We ran PBEsol on Sn7Si in Cm and found that its E$_{f}$ is 0.07 eV atom⁻¹. When Lu6Se5 in C2/m (+1.6% biaxial strain in the (001) plane, other dimensions held) is calculated with PBEsol, the theoretical band-gap energy is 0.00 eV. We ran AM05 on Pb$_{2}$SnSSe$_{2}$ in P$\bar{3}$m1 (remark: doubtful: the gap is so narrow that the bands may be crossed or inverted) and found that its theoretical smallest valence-to-conduction band gap at the same k-point is 0.095 eV. We ran PBEsol on In$_{2}$MnZnF$_{6}$ in Fm$\bar{3}$m (remark: without LO-TO splitting) and found that its maximum zone-center phonon frequency (no LO-TO splitting) is 460 cm⁻¹. We ran PET-OMat-S (machine-learned potential) on Hf$_{2}$Mn$_{3}$Ni in R$\bar{3}$m and found that its lowest ω$_{opt}$(Γ) (< 0 if imaginary) is 117.5 cm⁻¹. We ran HSE06 on BaIn$_{2}$B$_{2}$O$_{7}$ in Cmcm and found that its E$_{f}$ is -2.29 eV atom⁻¹. When Cs3ClBr2 in P-3m1 is calculated with PBEsol, the elastic stiffness c33 is 17.56 GPa, the elastic stiffness c44 is 10.00 GPa, the isotropic Poisson ratio (VRH) is 0.304, the polycrystalline P-wave velocity is 2.395 km/s, the v$_{t}$ (polycrystal) is 1.271 km/s and the Debye temperature from elastic wave velocities is 119.3 K. We ran r2SCAN on Mn$_{2}$FeCo in Amm2 (under biaxial strain of -0.5% in the (001) plane) and found that its electronic DOS in a window of about ±0.2 eV centered on the Fermi energy is 1.250 states/eV per atom, its elastic strain energy is 0.953 meV/atom and its mean in-plane normal stress in the tension-positive convention is -2.952 GPa. We ran HSE06 on Zn$_{7}$HgSe$_{7}$Te in P3m1 (under uniaxial strain of +1% in the [0001] direction) and found that its average lateral strain is -0.258 %. When PO2 in P21/c is calculated with r2SCAN+rVV10, the average volume per atom is 12.3 Å³/atom. Experimentally, C2H18CdN2O12S2 (P-1) at ambient pressure has a volume of 9.09 Å³/atom (293 K, diffraction). We ran PET-OMAD-S+D3(BJ) (machine-learned potential) on C2H18CdN2O12S2 in P-1 (at 1.5 GPa) and found that its average volume per atom is 8.4 Å³/atom. In the lab, GaAgO2 (β, cristobalite structure, Pna21) shows a band gap of 2.18 eV. We ran HSE06 on alpha-GaAgO$_{2}$ in R$\bar{3}$m and found that its theoretical smallest valence-to-conduction band gap at the same k-point is 3.423 eV.